Relaxed structures from a DFT study of 3C-SiC (F-43m) with Zn on 3.12% of the Si sites (1.5×10²¹ cm⁻³); periodic array of neutral dopants, at the undoped r2SCAN lattice

They can include metastable forms, forms that only their symmetry keeps from distorting, and reference structures, such as a clean host or a free molecule. Many lattices were held, and may come from another functional.

A doped cell (32 C, 31 Si and 1 Zn atoms, net moment 2 μB), relaxed in r2SCAN on the undoped crystal's lattice:
64
Lattice="8.7134 0 0 0 8.7134 0 0 0 8.7134" pbc="T T T"
Zn 8.711 0 0.002
Si 6.527 2.186 0.001
Si 2.182 6.531 0
C 5.442 1.091 1.088
C 3.276 3.279 1.091
C 7.621 3.271 1.089
C 1.088 5.445 1.088
C 5.433 5.436 1.091
C 3.267 7.624 1.088
C 1.175 1.179 1.175
C 7.534 7.537 1.174
Si 2.182 0 2.182
Si 6.527 0.002 2.182
Si 4.355 2.18 2.177
Si 8.71 2.185 2.182
Si 2.177 4.358 2.177
Si 6.532 4.358 2.177
Si 4.354 6.536 2.177
Si 8.712 6.53 2.182
C 3.276 1.094 3.276
C 7.621 1.091 3.267
C 1.091 3.279 3.276
C 5.443 3.269 3.266
C 3.266 5.447 3.266
C 7.619 5.437 3.276
C 1.088 7.624 3.267
C 5.433 7.622 3.276
Si 4.354 0.001 4.355
Si 8.711 0.001 4.354
Si 2.177 2.18 4.355
Si 6.533 2.18 4.355
Si 4.355 4.358 4.355
Si 8.711 4.358 4.355
Si 2.177 6.536 4.355
Si 6.532 6.535 4.355
C 1.088 1.091 5.442
C 5.434 1.094 5.434
C 3.266 3.269 5.443
C 7.619 3.279 5.434
C 1.091 5.437 5.434
C 5.443 5.446 5.443
C 3.276 7.622 5.434
C 7.621 7.624 5.442
Si 2.182 0.003 6.527
Si 0.001 2.186 6.527
Si 4.355 2.18 6.533
Si 2.177 4.358 6.533
Si 6.533 4.358 6.533
Si 4.355 6.536 6.533
Si 8.71 6.53 6.527
Si 6.527 8.712 6.527
C 7.533 1.179 7.533
C 1.175 7.538 7.533
C 3.267 1.091 7.621
C 1.088 3.271 7.621
C 5.434 3.279 7.619
C 3.275 5.437 7.619
C 7.621 5.445 7.621
C 5.442 7.624 7.622
Si 4.354 0.001 8.711
Si 2.182 2.186 8.711
Si 4.354 4.358 8.712
Si 8.711 4.358 8.711
Si 6.527 6.53 8.711
